{"formula": "CaHf7O15", "sg": "P1", "xc": "HSE06", "calculated VBM–CBM gap [eV]": 5.8}
{"formula": "CaY15In15SiO48", "sg": "P1, #1", "xc": "HSE06", "calculated VBM–CBM gap [eV]": 4.3}
{"formula": "Bi2Be2SiO7", "sg": "P-421m", "xc": "DD-RSH-CAM with spin-orbit coupling", "calculated VBM–CBM gap [eV]": 3.8}
{"formula": "HgTa2S4", "sg": "P2/c", "xc": "HSE06", "calculated VBM–CBM gap [eV]": 0.0}
{"formula": "HfO2", "sg": "Pbcn, #60", "experiment": "HfO2 (monoclinic, P21/c): band gap = 5.7 eV", "xc": "HSE06", "calculated VBM–CBM gap [eV]": 6.4}
{"formula": "hcp Mg", "sg": "P63/mmc, #194", "experiment": "band gap = 0 eV (a metal, no gap)", "xc": "r²SCAN", "calculated VBM–CBM gap [eV]": 0.0}
{"formula": "Sc2GeSe4", "sg": "Fd-3m", "xc": "HSE06", "calculated VBM–CBM gap [eV]": 1.2}
{"formula": "GaNb3O9", "sg": "Pmc21", "xc": "HSE06", "calculated VBM–CBM gap [eV]": 4.0}
{"formula": "CaCeY7Mn7O24", "sg": "P1, #1", "xc": "r2SCANh", "calculated VBM–CBM gap [eV]": 0.3}
{"formula": "MgHgTe2", "sg": "R3m, #160", "xc": "HSE06", "calculated VBM–CBM gap [eV]": 1.0}
{"formula": "SrPdO3", "sg": "Pnma, #62", "xc": "r²SCAN", "calculated VBM–CBM gap [eV]": 1.2}
{"formula": "Sr3BiAs3", "sg": "P213", "xc": "HSE06", "calculated VBM–CBM gap [eV]": 1.5}
{"formula": "Ba2HgO3", "sg": "R-3m, #166", "xc": "r²SCAN", "calculated VBM–CBM gap [eV]": 2.7}
{"formula": "Cs2AgCl3", "sg": "Pnma, #62", "xc": "HSE06", "calculated VBM–CBM gap [eV]": 4.6}
{"formula": "Ba3Sr3Bi2N2", "sg": "P63/mmc", "xc": "HSE06 with spin-orbit coupling", "calculated VBM–CBM gap [eV]": 0.9}
{"formula": "Ni2RuSi6", "sg": "P-3m1, #164", "xc": "r²SCAN", "calculated VBM–CBM gap [eV]": 0.0}